{"compound": "SSnTe", "system": "2D sheet", "method": "PBEsol", "electronic DOS in a window of about ±0.4 eV centered on the Fermi energy [states/eV per atom]": 0.249}
{"compound": "AlCu2O4Sc", "space_group": "P2/m", "system": "neutral antisite copper on the aluminum sublattice, 32-atom supercell, elemental reference states", "method": "PBEsol", "defect formation energy [eV]": 6.22}
{"compound": "ordered In0.5Ga0.5Se0.5Te0.5", "space_group": "R3m", "system": "2D sheet, layer number N = 1", "method": "PBEsol", "direction-averaged hole mass m_h (harmonic mean) [mₑ]": 3.308}
{"compound": "As3B5GaP3", "space_group": "P3m1", "system": "germanium at the boron position (site 3 of 5), on 1 of 15 sublattice sites", "method": "LDA", "remark": "doubtful: it includes the strain energy of another functional's geometry", "substitutional energy [eV]": 1.55}
{"compound": "NaAg2", "space_group": "Fd-3m", "expt.": "a = 7.923 Å (diffraction)", "method": "PBEsol", "a-axis lattice constant [Å]": 7.848}
{"compound": "Ca2CuO3", "space_group": "Immm", "system": "(001) surface, 6.0 Å film", "expt.": "bulk Ca2CuO3 (Immm): band gap 1.7 eV (electron spectroscopy)", "method": "LDA", "theoretical bandgap energy [eV]": 0.00}
{"compound": "ordered In0.5Al0.5GaS3", "space_group": "Cm", "method": "PBEsol", "a-axis lattice constant [Å]": 15.68, "length of lattice vector b [Å]": 3.693, "lattice parameter c [Å]": 7.099, "density [g/cc]": 3.910, "average nearest-neighbor distance [Å]": 2.335, "interaxial angle β in the conventional cell [deg]": 101.9}
{"compound": "mawbyite (As2Fe2H2O10Pb)", "system": "platinum at the iron position, 16.7% Pt doping", "method": "r²SCAN", "remark": "not the ground state", "theoretical ε(lowest unoccupied) − ε(highest occupied) [eV]": 0.040}
{"compound": "alpha-elemental iron", "system": "(001) facet, 12.7 Å thick film", "expt.": "Fe (Im-3m): mean surface energy 1.95 J/m² (in ultra high vacuum or helium)", "method": "MEAM (force field)", "surface energy γ [J m-2]": 2.51}
{"compound": "ordered Ga0.5Al0.5As0.5Sb0.5", "space_group": "P3m1", "system": "cadmium at the aluminum position, on 1 of 9 sublattice sites", "method": "PBE", "a-axis lattice constant [Å]": 4.228, "lattice parameter c [Å]": 7.030, "mean distance between the dopant and its 4 nearest neighbours [Å]": 2.723, "relative change in volume per atom [%]": 0.640}
{"compound": "Ba2Mg", "space_group": "I4/mcm", "system": "(101) facet, 14.0 Å thick film", "method": "PBEsol", "average nearest-neighbor distance [Å]": 3.612, "film thickness measured between the outermost atomic centers [Å]": 12.08, "closest atom–atom distance [Å]": 3.403}
{"compound": "IrRu", "space_group": "P4/mmm", "system": "(110) facet, 5.7 Å thick film", "method": "PBE", "average nearest-neighbor distance [Å]": 2.649, "film thickness measured between the outermost atomic centers [Å]": 3.686, "closest atom–atom distance [Å]": 2.643}
{"compound": "breithauptite (nickel monoantimonide)", "system": "(10-10) facet, 6.8 Å thick film", "method": "PBEsol", "electron work function [eV]": 4.69}
{"compound": "ordered In0.5Ga0.25Al0.25Sb0.5As0.5", "space_group": "Pmm2", "method": "LDA", "G_VRH [GPa]": 28.06, "VRH-averaged elastic modulus E [GPa]": 72.30, "maximum zone-centre vibrational frequency of the computational cell [cm⁻¹]": 321.4, "mixing energy relative to In2GaAlSb4 and In2GaAlAs4 in the Pmm2 structure [meV per atom]": 26.37, "Poisson's ratio ν_H in the Hill approximation": 0.288, "Vickers hardness (empirical model) [GPa]": 4.238}
{"compound": "diantimony trisulfide (Sb2S3)", "space_group": "C2/m", "system": "bismuth at the sulfur position (3-fold site), on 1 of 18 sublattice sites", "method": "r2SCAN+D3(BJ)", "remark": "doubtful", "a-axis lattice constant [Å]": 14.19, "relative change in volume per atom [%]": -0.829}
{"compound": "CoCu", "space_group": "P4/mmm", "method": "optB88-vdW", "remark": "doubtful: it includes the strain energy of another functional's geometry", "mixing energy relative to Cu and Co in the Fm-3m structure [meV per atom]": 163.8}
{"compound": "CaMg2As2", "space_group": "P-3m1", "system": "Si substituting for As, 1 in 12", "method": "HSE06", "remark": "doubtful", "total magnetization of the cell [Bohr magnetons]": 0.500, "largest single-site spin moment (m_max) [Bohr magnetons]": 0.070}
{"compound": "IrO4W", "space_group": "P-421m", "system": "(100) facet, 6.9 Å thick film", "method": "LDA", "electron work function [eV]": 5.55}
{"compound": "HfO8SnZn4", "space_group": "F-43m", "method": "MACE-MPA-0 (machine-learned potential)", "atomic volume [Å3/atom]": 12.0}
{"compound": "CrGaO3", "space_group": "R32", "method": "PBEsol", "largest single-site spin moment (m_max) [Bohr magnetons]": 2.646}
{"compound": "ordered Ga0.6Al0.4P0.8As0.2", "space_group": "Cm", "system": "(010) facet, 7.8 Å thick film", "method": "HSE06@PBE", "electron affinity [eV]": 3.94}
{"compound": "ordered AlAs0.5Sb0.5", "space_group": "R3m", "method": "PBE", "theoretical width of the largest electronic gap close to E_F [eV]": 0.475, "theoretical ε(lowest unoccupied) − ε(highest occupied) [eV]": 0.475}
{"compound": "ordered HfSnSe2.5S1.5", "system": "2D sheet", "method": "HSE06", "remark": "doubtful: it includes the strain energy of another functional's geometry", "mixing energy relative to isostructural HfSnSe4 and HfSnS4 sheets [meV per atom]": -2.132}
{"compound": "dhcp cobalt metal", "space_group": "P63/mmc", "expt.": "Co (phase not stated): ordered moment 1.71 μB (for Co, net of 3d and 4s parts, neutron diffraction)", "method": "WC", "electronic DOS in a window of about ±0.2 eV centered on the Fermi energy [states/eV per atom]": 0.901, "spin polarisation in the vicinity of the Fermi level [%]": -64.00, "largest single-site spin moment (m_max) [Bohr magnetons]": 1.653}
{"compound": "nickel monosilicide (NiSi)", "space_group": "Pmmn", "system": "(010) facet, 11.4 Å thick film", "method": "PBEsol", "average nearest-neighbor distance [Å]": 2.313, "film thickness measured between the outermost atomic centers [Å]": 9.773, "closest atom–atom distance [Å]": 2.258}
{"compound": "ordered Sn0.25Si0.75C", "space_group": "P3m1", "system": "(11-20) facet, 8.1 Å thick film", "method": "PBE+D3", "ionization potential [eV]": 4.94}
{"compound": "corundum-type diindium trisulfide", "system": "(0001) facet, 11.7 Å thick film", "method": "RPBE", "electron affinity [eV]": 5.71}
{"compound": "AuLaSb2", "space_group": "P4/nmm", "system": "(100) facet, 8.8 Å thick film", "method": "PET-OMat-S (machine-learned potential)", "surface energy γ [J m-2]": 0.61}
{"compound": "cotunnite-type plumbous fluoride", "expt.": "PbF2 (CaF2 type, Fm-3m): band gap 5.0 eV (approximate)", "method": "PBE0@PBE", "theoretical lowest direct band-gap energy E_dir [eV]": 6.559}
{"compound": "CoPdSi2", "space_group": "P21/m", "system": "(010) surface, 8.2 Å film", "method": "PBE", "surface energy γ [J m-2]": 1.76}
{"compound": "C2HfTa", "space_group": "P4/mmm", "system": "(110) facet, 6.8 Å thick film", "method": "PBE", "electronic DOS in a window of about ±0.2 eV centered on the Fermi energy [states/eV per atom]": 0.266}
{"compound": "Ge3MgO6Sn2", "system": "2D sheet", "method": "HSE06", "remark": "doubtful: it includes the strain energy of another functional's geometry", "mixing energy relative to isostructural MgSn5O6 and MgGe5O6 sheets [meV per atom]": 4.171}